DFT results

At the DFT-PBE level, wurtzite CdSe [P63mc] shows a lattice constant a of 4.374 Å, a lattice constant c of 7.142 Å, a crystallographic density Dx of 5.371 g/cm3, a mean nearest-neighbour distance of 2.677 Å and a smallest interatomic separation of 2.677 Å. Experiment gives CdSe (P63mc) a = 4.299, c = 7.011 Å (wurtzite) and a density of 5.66 g/cm³ (cadmoselite, wurtzite type, X-ray density).

At the DFT-PBEsol level, HgZn4S3Te2 [R3m] (remark: doubtful: the k-mesh, or the interpolation on it, may be too coarse) shows a lattice constant a of 4.076 Å, a lattice constant c of 49.89 Å, a crystallographic density Dx of 5.645 g/cm3, a mean nearest-neighbour distance of 2.421 Å and a mean interatomic distance between sulfur and its 4 nearest neighbouring atoms of 2.402 Å.

According to PBE+D3(BJ), a substitutional tantalum impurity at the niobium site (Ta_Nb) in NbWS₂Te₂ [#156] (dopant: Ta, 25%) (remark: doubtful: the cells may differ in a second way, such as a distortion that only some of them made, so their differences needn't come from the stated change) has a lattice constant a of 3.396 Å, a lattice constant c of 12.91 Å, an average distance from the impurity site to the 3 nearest atoms of 2.424 Å and a per-atom volume change ΔV/V0 of 0.231 %.

At the DFT-PBE level, a substitutional phosphorus impurity at the silicon site (P_Si) (site 2 of 3) in 6H-SiC (1 out of 24) shows a lattice constant a of 3.099 Å, a lattice constant c of 15.18 Å, an average distance from the impurity site to the 4 nearest atoms of 1.845 Å and a per-atom volume change ΔV/V0 of -0.444 %.

At the rVV10 level, SnGeS₂ [#26] shows a lattice constant a of 3.890 Å, a lattice parameter b of 4.444 Å, a lattice constant c of 11.12 Å, a crystallographic density Dx of 4.411 g/cm3, a mean nearest-neighbour distance of 2.524 Å and a mean interlayer d-spacing of 5.563 Å.

At the PBE+D3(BJ) level, β-MgCl₂ [#164] shows a lattice constant a of 3.614 Å and a lattice constant c of 5.833 Å. In experiments on it, a = 3.641, c = 5.927 Å (diffraction).

At the DFT-r2SCAN level, a substitutional oxygen impurity at the nitrogen site (O_N) (site 4 of 4) in YSc₆N₇ [#166] (dopant: O, 4.76%) shows a lattice constant a of 3.227 Å, a lattice constant c of 55.35 Å, an average distance from the impurity site to the 6 nearest atoms of 2.316 Å and a per-atom volume change ΔV/V0 of -0.247 %.

At the DFT-PBE level, hexagonal GeSb₂Te₄ [#166] shows a lattice constant a of 4.322 Å, a lattice constant c of 39.40 Å, a crystallographic density Dx of 6.461 g/cm3, a mean nearest-neighbour distance of 3.021 Å and a smallest interatomic separation of 2.987 Å. Experiment gives it a = 4.252, c = 41.13 Å (21-layer polytype, powder, X-ray diffraction) and a density of 6.467 g/cm³ (stable, layered, calculated from lattice parameters).

According to DFT-r2SCAN, wurtzite GaN [#186] has a lattice constant a of 3.183 Å and a lattice constant c of 5.184 Å. Experimentally, GaN (P63mc) has a = 3.19 Å (300 K).

According to DFT-PBEsol, a substitutional boron impurity at the silicon site (B_Si) (site 2 of 2) in GeSi₂N₄ [#9] (1 out of 8) has a lattice constant a of 6.492 Å, a lattice parameter b of 9.247 Å, a lattice constant c of 5.630 Å, an average distance from the impurity site to the 4 nearest atoms of 1.618 Å and a per-atom volume change ΔV/V0 of -2.461 %.

At the DFT-PBEsol level, a substitutional cobalt impurity at the copper site (Co_Cu) in Cu₃Sn [#194] (dopant: Co, 5.56%) shows a lattice constant a of 5.470 Å, a lattice constant c of 4.248 Å, an average distance from the impurity site to the 12 nearest atoms of 2.663 Å and a per-atom volume change ΔV/V0 of -0.833 %.

According to DFT-r2SCAN, a substitutional sodium impurity at the potassium site (Na_K) (8-fold site) in K₃NbO₈ [#121] (1 out of 12) has a lattice constant a of 6.786 Å, a lattice constant c of 7.676 Å, an average distance from the impurity site to the 8 nearest atoms of 2.685 Å and a per-atom volume change ΔV/V0 of -1.743 %.

At the DFT-PBEsol level, In₂Al₂P₃Sb [#38] shows a lattice constant a of 4.137 Å, a lattice parameter b of 8.222 Å, a lattice constant c of 11.69 Å, a crystallographic density Dx of 4.163 g/cm3, a mean nearest-neighbour distance of 2.464 Å and a mean interatomic distance between phosphorus and its 4 nearest neighbouring atoms of 2.493 Å.

At the DFT-r2SCAN level, a substitutional antimony impurity at the arsenic site (Sb_As) in CeMg2Si2-type BaPd₂As₂ (dopant: Sb, 8.33%) shows a lattice constant a of 4.389 Å, a lattice constant c of 5.859 Å, an average distance from the impurity site to the 6 nearest atoms of 2.766 Å and a per-atom volume change ΔV/V0 of 1.407 %.

According to DFT-PBEsol, a substitutional antimony impurity at the tantalum site (Sb_Ta) in a sheet of TaS₂ (1 out of 12) has a lattice constant a of 3.380 Å, a distance between the outermost atomic planes of 3.121 Å, an average distance from the impurity site to the 6 nearest atoms of 2.520 Å and a relative variation of the area per atom of 3.004 %.

According to PBE+D3(BJ), a substitutional phosphorus impurity at the selenium site (P_Se) (2-fold site) in Sb₂Se₃ [#62] (1 out of 24) has a lattice constant a of 11.73 Å, a lattice parameter b of 3.961 Å, a lattice constant c of 11.22 Å, an average distance from the impurity site to the 2 nearest atoms of 2.615 Å and a per-atom volume change ΔV/V0 of -0.931 %.